Computed values

At the r2SCAN level, Cs₄RbCuO₂S (P4/mmm) shows a lowest optical phonon frequency at Γ (imaginary shown as negative) of 10.13 cm^-1.
According to HSE06, L12 Pt₃Sn (remark: without LO-TO splitting) has a highest phonon wavenumber at q = 0 (without LO–TO splitting) of 175 cm^-1.
At the r2SCAN level, ScSi₂NbO₈ (I4̄m2) shows a calculated energy band gap of 3.34 eV.
At the r2SCAN level, K₂GeF₂Cl₄ (I4/mmm) shows a lowest optical phonon frequency at Γ (imaginary shown as negative) of -49.34 cm^-1, an average electronic part of the relative permittivity of 2.471, a mean long-wavelength refractive index of 1.572 and a birefringence n∥ − n⊥ relative to the optic axis of -0.104.
According to PBEsol, ScGaAlN3 (Imm2) (+0.75% uniaxial strain along [010]) has a calculated Eg (direct) of 2.004 eV.
At the LDA level, TiCu₂Ga (Fm3̄m) shows a volume per atom of 12.7 Å3/atom.
According to r2SCAN, Mo4SnGeC2 (P-6m2) has a calculated density of 8.875 g cm⁻³, an average nearest-neighbor distance of 2.295 Å, an a of 3.175 Å, a c-axis lattice parameter of 12.84 Å and a mean Sn-site bond distance (CN = 12) of 3.062 Å.
According to HSE06, nickel metaphosphate (C2/m) has a largest single-site spin moment (m_max) of 1.774 Bohr magnetons.
According to SevenNet-0 (machine-learned potential), LaPtAs (I4₁md) has a modulus of rigidity (Hill average) of 21.23 GPa, a Young's modulus E in the Hill approximation of 59.73 GPa, a C11 of 129.1 GPa, a C12 of 83.33 GPa, a C13 of 97.16 GPa and a C33 of 160.6 GPa.
According to PET-OMAD-S (machine-learned potential), HgCd₄SSe₄ (R3m) has a volume per atom of 27.6 Å3/atom.
At the LDA level, HfMnGa (I4mm) shows an incompressibility of 173 GPa.
At the HSE06+D3(BJ) level, Hg₃GeO₄ (P1) shows a volume per atom of 17.7 Å3/atom.
According to WC, MgSnPAs (I212121) has a calculated energy band gap of 0.85 eV.
According to PBEsol, Hf₃ZnAl₂ (P4/mmm) has an incompressibility of 118 GPa.
At the SevenNet-0 (machine-learned potential) level, FeNi₄ (I4/m) shows a volume per atom of 10.9 Å3/atom.
According to PET-OMAD-S (machine-learned potential), MnFe (P6̄m2) has a volume per atom of 10.0 Å3/atom.
According to HSE06, La₂PdCu (P4/mmm) has a volume per atom of 24.9 Å3/atom.
According to mBEEF, HfIrGe (P6̄m2) has a volume per atom of 15.9 Å3/atom.
At the SevenNet-l3i5 (machine-learned potential) level, Mn₅Fe₃ (R32) shows a highest phonon frequency at q = 0 for the cell used in the calculation of 259.5 cm^-1.
According to PBEsol+SOC, Heusler TaCo₂Al (-1.5% [110] uniaxial strain) has a N(E) within ~0.2 eV of EF of 0.487 states/eV per atom, a largest single-site spin moment (m_max) of 0.957 Bohr magnetons and a maximum absolute site-resolved orbital moment m_orb of 0.053 Bohr magnetons. Experimentally, unstrained TaCo2Al (Fm-3m) has an ordered moment of 0.75 μB (for Co).
At the r2SCAN level, CuSn₂ (I4/mcm) (in the AgSn₂ lattice) (remark: without LO-TO splitting) shows a highest phonon wavenumber at q = 0 (without LO–TO splitting) of 89 cm^-1.
At the r2SCAN+rVV10 level, Co₅SbTe₂ (I4/mmm) (remark: without LO-TO splitting) shows a highest phonon wavenumber at q = 0 (without LO–TO splitting) of 294 cm^-1.
At the HSE06 level, TaRh2 (Cmcm) (on the lattice of TaPt2) shows a N(E) within ~0.2 eV of EF of 0.563 states/eV per atom.
At the r2SCAN level, LiAgGa₂S₄ (I4̄2m) (remark: doubtful) shows a hole effective mass (harmonic mean over directions) of 0.968 mₑ.